First-principles data

compound; space group; system; method; remark; result; expt.
trigonal Ag2Al4CuPt; P3m1; -; r2SCAN-L; -; calculated band gap 0.00 eV; -
Y4AsSb3; Cmmm; -; MACE-MPA-0 (machine-learned potential); without LO-TO splitting; highest zone-center phonon frequency 182 cm⁻¹; -
hexagonal AlGaO7Zn4; P6_3/mmc; under biaxial strain of -1.5% in the (0001) plane; HSE06 hybrid DFT; -; calculated smallest direct gap 2.994 eV; -
tetragonal BiLu2O2; I4/mmm; at 16 GPa; MS-PBEl; -; density of states within about 0.2 eV of the Fermi level 0.103 states/eV per atom; -
tetragonal FNdS; P4/nmm; -; HSE06 hybrid DFT; -; calculated band gap 2.08 eV; optical gap = 2.6 eV (tetragonal, PbFCl type, diffuse reflectance)
orthorhombic AsIrLaPRu; Imm2; -; r2SCAN meta-GGA; -; "density 9.540 g/cm³; mean distance to the nearest neighbour 2.534 Å"; -
tetragonal CuP2U; I4/mmm; -; GGA-PBEsol; -; "lattice constant a 3.722 Å; lattice constant c 18.19 Å; density 9.578 g/cm³; mean distance to the nearest neighbour 2.534 Å; shortest distance from Cu to its first shell of neighbours 2.389 Å; longest distance from Cu to its first shell of neighbours 2.632 Å"; "a = 3.803 Å (tabulated in-plane U-U distance); CuP2U (tetragonal): density = 9.01 g/cm³"
rhombohedral CuNb8Ni3Pt12; R-3m; -; HSE06 hybrid DFT; -; calculated band gap 0.00 eV; -
cubic H6Rb2Si; Fm-3m; -; r2SCAN meta-GGA; -; bulk modulus 19 GPa; -
cubic CuHf; Pm-3m; -; DFT-LDA; doubtful: it includes the strain energy of another functional's geometry; formation energy -0.10 eV per atom; -
rhombohedral Pd2Te3; R-3m; -; r2SCAN+rVV10; -; formation energy -0.34 eV per atom; -
monoclinic Ag7Pb3; C2/m; -; GGA-PBEsol; -; density of states within about 0.2 eV of the Fermi level 0.309 states/eV per atom; -
CuAu-ordered CuInS2; P-4m2; +1% uniaxial strain along [110]; rMS-RPBEl; doubtful: the gap is so narrow that the bands may be crossed or inverted; calculated smallest direct gap 0.127 eV; unstrained CuInS2 (I-42d): band gap = 1.53 eV (bulk)
Ir7In; Fm-3m; -; HSE06 hybrid DFT; -; volume 14.6 Å³ per atom; -
monoclinic Ag4Si2Sr3; C2/m; -; r2SCAN meta-GGA; -; mean distance from the Ag site to its 3 nearest neighbours 2.652 Å; -
monoclinic Ba2Cu2La2S3Se3; Pm; under biaxial strain of +3% in the (001) plane; PET-MAD-S 1.6+D3(BJ) (machine-learned potential); -; volume 28.5 Å³ per atom; -
tetragonal Mo5NbW4; P4/mmm; uniaxial [001] strain of +2%; SCAN+rVV10; -; density of states within about 0.2 eV of the Fermi level 0.572 states/eV per atom; -
cubic Be3PbS4; P-43m; -; PET-OMat-S (machine-learned potential); without LO-TO splitting; highest zone-center phonon frequency 482 cm⁻¹; -
Au2AgCu2In; P-6m2; -; MS2; -; density of states within about 0.2 eV of the Fermi level 0.297 states/eV per atom; -
tetragonal CoLaSn6; P4/mmm; at 1.5 GPa; GGA-PBEsol; -; density of states within about 0.2 eV of the Fermi level 0.802 states/eV per atom; -
trigonal ditungsten nitride; P-31m; -; r2SCAN meta-GGA; -; volume 12.3 Å³ per atom; -
tetragonal Al3CuP2Se2; P-4m2; -; PBEsol+U+SOC; -; bulk modulus 78 GPa; -
Sr4Al6O12Te; I-43m; -; HSE06 hybrid DFT; -; formation energy -3.13 eV per atom; -
monoclinic Nb2O6Sc; P2_1; uniaxial [100] strain of +1%; r2SCAN meta-GGA; -; volume 11.9 Å³ per atom; -
MoP2; C2/m; -; GGA-PBEsol; -; formation energy -0.62 eV per atom; -
tetragonal lead(IV) sulfide; P4/nmm; same cell size and shape as NpS2; r2SCAN meta-GGA; -; density of states within about 0.2 eV of the Fermi level 0.724 states/eV per atom; -
trigonal CoCu; P-3m1; at 5 GPa; PBEsol+DMFT; -; calculated band gap 0.00 eV; -
rhombohedral GeKP; R3m; -; GGA-PBEsol; -; calculated smallest direct gap 1.111 eV; -
HgZn3SSe3; Cm; -; r2SCAN meta-GGA; -; "lattice constant a 13.43 Å; lattice constant b 4.025 Å; lattice constant c 7.040 Å; density 5.901 g/cm³; mean distance to the nearest neighbour 2.425 Å; β of the conventional cell 99.96 °"; -
cubic potassium hexafluorostannate; Fm-3m; -; DFT-LDA; -; mean electron effective mass 0.69 electron masses; -
cubic GeHfO3; Pm-3m; at 3 GPa; HSE06 hybrid DFT; doubtful; hole mass (harmonic mean over directions) 1.495 m_e; -
rhombohedral As2BaNa4; R-3m; -; r2SCAN meta-GGA; -; calculated smallest direct gap 1.163 eV; -